Calculated properties

When undoped ZrSiO4 (I41/amd) is measured, the band gap is 7.1 eV (estimate from synchrotron-excited luminescence spectra). HSE06 predicts that W substituting for Zr in ZrSiO4 (I41/amd) (1 in 8) has a computed width of the largest electronic gap close to E_F of 2.841 eV, a computed highest occupied to lowest unoccupied eigenvalue gap of 1.213 eV, a total spin magnetic moment of the cell of 2 μB and a maximum atom-resolved spin moment of 1.590 μB.